{"formula": "Zr3GeN2", "sg": "#194", "xc": "r2SCAN", "mean atomic volume [Å^3/atom]": 14}
{"formula": "O1-NiO2", "xc": "r2SCAN+U", "mean atomic volume [Å^3/atom]": 10}
{"formula": "RbLiCeO3", "sg": "#63", "xc": "r2SCAN", "mean atomic volume [Å^3/atom]": 16}
{"formula": "V5O9", "sg": "#1", "xc": "r2SCAN+U", "mean atomic volume [Å^3/atom]": 10, "observed": "V5O9 (P-1): volume 10.09 Å³/atom (diffraction)"}